- ScCrAs2(11-20) surface (space group R-3m), 7.5 Å film: HSE06 DOS near EF (about ±0.2 eV) 0.235 states/eV per atom, near-EF spin polarization 26.96 %, maximum local spin moment 3.614 Bohr magnetons
- tungsten diboride (space group R-3m): HSE06 calculated VBM–CBM gap 0.0 eV; vs observed: WB2 (P63/mmc): band gap = 0 eV (metallic, no gap)
- Mn5FeCo6 (space group Cmmm), (010) surface, 11.9 Å film: HISS DOS near EF (about ±0.2 eV) 0.348 states/eV per atom, near-EF spin polarization -42.31 %, maximum local spin moment 4.018 Bohr magnetons
- Zr5Ti4Ir4 (space group I4/m), (110) surface, 14.9 Å film: HSE06 (remark: doubtful: it includes the strain energy of another functional's geometry) surface energy per unit area 2.3 J/m^2